{"formula": "Mg2Cd2ZnTe5", "sg": "#44", "xc": "HLE17", "harmonic average of the effective mass of holes over crystal directions [m_0]": 0.420}
{"formula": "BaRaPdO3", "sg": "C2/c", "xc": "r²SCAN+rVV10", "remark": "doubtful: the cell and its end members may not have kept one structure", "ΔH_mix relative to Ra2PdO3 (Immm) and Ba2PdO3 (Immm) [meV per atom]": 5.651}
{"formula": "Co3Si", "sg": "#225", "xc": "r²SCAN+rVV10", "density of states N(E) averaged over approximately EF ± 0.2 eV [states/eV per atom]": 0.694, "mean Fermi velocity ⟨vF⟩ [10⁵ m/s]": 3.607, "spin polarisation of the electronic states near the Fermi level [%]": -52.17, "maximum atom-resolved spin moment [μ_B]": 1.739}
{"formula": "Fe2PdPt", "sg": "#119", "xc": "DFT (PBEsol)", "mean atomic volume [Å^3/atom]": 13}
{"formula": "PbCd3S2Te2", "sg": "#156", "xc": "r2SCAN meta-GGA", "mean atomic volume [Å^3/atom]": 32}
{"formula": "RbK4CuO2S", "sg": "P4/mmm", "xc": "DFT (PBEsol)", "isotropic shear modulus μ (Hill approximation) [GPa]": 12.10, "polycrystalline Young's modulus (Hill) [GPa]": 31.60, "C11 [GPa]": 50.34, "C12 [GPa]": 8.78, "C13 [GPa]": 15.64}
{"formula": "Li2ZnSiS2Se2", "sg": "#5", "xc": "MACE-MPA-0 (machine-learned potential)", "lowest zone-centre optic mode frequency (negative when imaginary) [cm⁻¹]": 79.87}
{"formula": "Ti4RhPd", "sg": "P4/mmm", "xc": "WC", "density of states N(E) averaged over approximately EF ± 0.2 eV [states/eV per atom]": 0.676}
{"formula": "HfAu4Zn3", "sg": "#123", "xc": "PET-OMAD-S (machine-learned potential)", "isotropic shear modulus μ (Hill approximation) [GPa]": 23.44, "polycrystalline Young's modulus (Hill) [GPa]": 66.41, "C11 [GPa]": 181.2, "C12 [GPa]": 83.18, "C13 [GPa]": 130.0, "C33 [GPa]": 145.5}
{"formula": "CaMgBi", "sg": "#139", "xc": "DFT (PBEsol)", "lowest zone-centre optic mode frequency (negative when imaginary) [cm⁻¹]": 52.50}
{"formula": "W4Se3S3Te2", "sg": "P1", "xc": "rVV10", "remark": "doubtful: it relaxed to a cell whose proportions differ from the given one's by over 8%", "mean atomic volume [Å^3/atom]": 22}
{"formula": "Al7P2As2Sb3", "sg": "#119", "xc": "PET-MAD-S 1.6 (machine-learned potential)", "B0 [GPa]": 62}
{"formula": "zinc metatitanate (ZnTiO3)", "sg": "#62", "xc": "OFR2", "mean atomic volume [Å^3/atom]": 10}
{"formula": "TaWGeSi3", "sg": "#99", "xc": "DFT (PBEsol)", "lowest zone-centre optic mode frequency (negative when imaginary) [cm⁻¹]": 136.5}
{"formula": "Ni5Cu", "sg": "P4/mmm", "xc": "BLYP", "theoretical bandgap energy [eV]": 0.0}
{"formula": "FeIrCu2", "sg": "#99", "xc": "DFT-LDA", "remark": "not the ground state", "net spin moment [μ_B/atom]": 0.5}
{"formula": "CuSnP2", "sg": "#122", "xc": "DFT-LDA", "theoretical bandgap energy [eV]": 0.0}
{"formula": "Mg2Si2Bi3Sb", "sg": "#5", "xc": "r2SCAN meta-GGA", "lowest zone-centre optic mode frequency (negative when imaginary) [cm⁻¹]": 36.07}
{"formula": "KLi2VO4", "sg": "I-42m", "case": "at 2.5 GPa", "xc": "HSE06 hybrid DFT", "theoretical bandgap energy [eV]": 5.5}
{"formula": "HfPtNiZn", "sg": "F-43m", "xc": "PET-OMat-S (machine-learned potential)", "mean atomic volume [Å^3/atom]": 15}
{"formula": "FeCo2Ga", "sg": "Fm-3m", "case": "+2.4% biaxial strain in the (001) plane", "xc": "DFT-LDA", "net spin moment [μ_B/atom]": 1.3, "experimental value": "unstrained FeCo2Ga (Fm-3m): saturation moment per atom 1.26 μB"}
{"formula": "Y3ZrCo6Al2", "sg": "#160", "xc": "PET-OMat-S (machine-learned potential)", "B0 [GPa]": 118}
{"formula": "Ti2Mo2N3", "sg": "#12", "xc": "HISS", "theoretical bandgap energy [eV]": 0.0}
{"formula": "HfW2ZrSi4", "sg": "#6", "xc": "optB88-vdW", "density of states N(E) averaged over approximately EF ± 0.2 eV [states/eV per atom]": 0.276}
{"formula": "Pb5Mg2S5Se2", "sg": "#160", "xc": "HSE06 hybrid DFT", "D_calc [g/cm^3]": 6.713, "avg. NN distance rNN [Å]": 2.880, "lattice parameter a [Å]": 4.104, "lattice parameter c [Å]": 71.38, "average Mg-site bond length (6 nearest neighbors) [Å]": 2.788}
{"formula": "orthorhombic LaGaO3", "sg": "Pnma", "case": "+0.75% biaxial strain in the (001) plane", "xc": "DFT (PBEsol)", "lowest zone-centre optic mode frequency (negative when imaginary) [cm⁻¹]": 80.00, "mean high-frequency relative permittivity": 5.077, "orientationally averaged refractive index in the long-wavelength limit": 2.253}
{"formula": "BaAl2SiSe6", "sg": "#1", "case": "-1.2% (010) biaxial strain", "xc": "HSE06 hybrid DFT", "theoretical bandgap energy [eV]": 3.2}
{"formula": "Cd2HgZnTeSe2S", "sg": "Pm", "xc": "DFT-LDA", "remark": "doubtful: it includes the strain energy of another functional's geometry", "ΔH_mix relative to Cd2HgZnSe3S (Pmm2) and Cd2HgZnTe3S (Pmm2) [meV per atom]": 9.868}
{"formula": "MgY3O", "sg": "Pm-3m", "xc": "DFT-LDA", "longitudinal sound velocity vl (polycrystalline) [km s⁻¹]": 5.551, "polycrystalline transverse sound velocity [km s⁻¹]": 3.290, "Debye temperature ΘD from the average sound velocity [K]": 393.4}
{"formula": "Hf2TaIn", "sg": "#123", "xc": "HSE06 hybrid DFT", "mean atomic volume [Å^3/atom]": 21}
{"formula": "NbMo3Se2Te6", "sg": "#156", "xc": "TPSS", "theoretical bandgap energy [eV]": 0.0}
{"formula": "SrGa2P2", "sg": "#166", "xc": "OFR2", "ΔHf [eV atom⁻¹]": -0.7}